Benchmark for H2SO4 (C2/c)

Volume: calculated: PET-OMAD-S+D3(BJ) (machine-learned potential) 10.65 Å³/atom; r²SCAN 11.11 Å³/atom; r2SCAN+rVV10 10.37 Å³/atom; DFT-LDA 9.702 Å³/atom; r2SCAN+D4 10.6 Å³/atom; HSE06+D3(BJ) 10.97 Å³/atom; rVV10 10.82 Å³/atom | experiment: 11.15 Å³/atom (diffraction)